Simulation summary

VLuO3(100) surface in Pnma, no. 62, 8.3 Å film by PBEsol => total magnetic moment per atom 0.40 Bohr magnetons per atom
FeNi in P4/nmm, no. 129 by vdW-DF-cx => total magnetic moment per atom 1.49 Bohr magnetons per atom [measured: Fe0.5Ni0.5 (alloy, Fm-3m): saturation moment per atom 1.65 μB (magnetisation)]
Rh5Cr(010) surface in Cmmm, no. 65, 22.4 Å film by PBEsol => total magnetic moment per atom 0.12 Bohr magnetons per atom
NiPdPtCo(100) surface in I-4m2, no. 119, 7.5 Å film by PBEsol => total magnetic moment per atom 0.89 Bohr magnetons per atom
ZnIr3Fe2 in P4/mmm, no. 123 by PBEsol => total magnetic moment per atom 0.60 Bohr magnetons per atom
Ni8Nb, slab model of the (100) surface, about 11 Å thick ({110} on the underlying cubic axes), with Cu for the outermost Ni by LDA (remark: doubtful: the smearing may have much effect on the result) => total magnetic moment per atom 0.00 Bohr magnetons per atom
CrAlSe3 in P21/m, sheet, 2 layers by LDA => total magnetic moment per atom 0.60 Bohr magnetons per atom
MnTlLi2Br6(100) surface in P-1, no. 2, 5.2 Å film by PBEsol => total magnetic moment per atom 0.40 Bohr magnetons per atom
NiPdF6(11-20) surface in R-3, no. 148, 7.4 Å film by PBEsol => total magnetic moment per atom 0.25 Bohr magnetons per atom
CrCs4Se4 in I-42m, no. 121 by HSE06 => total magnetic moment per atom 0.22 Bohr magnetons per atom
TaRuFeAl in F-43m, (110) surface, 8.5 Å film by PBEsol => total magnetic moment per atom 0.12 Bohr magnetons per atom
Cr2ScYO8 in I-4m2, no. 119 by HSE06 => total magnetic moment per atom 0.17 Bohr magnetons per atom
NiCoFe3(110) surface in P4mm, no. 99, 5.2 Å film by r2SCAN => total magnetic moment per atom 2.29 Bohr magnetons per atom
PtCo2Mo(100) surface in I-4m2, no. 119, 5.5 Å film by BLYP => total magnetic moment per atom 0.66 Bohr magnetons per atom
Ba2CuGe2O7 in P-421m, (100) surface, 8.5 Å film by PBEsol => total magnetic moment per atom 0.08 Bohr magnetons per atom
ZrTiCrN3 in I4mm, no. 107 by HSE06 => total magnetic moment per atom 0.42 Bohr magnetons per atom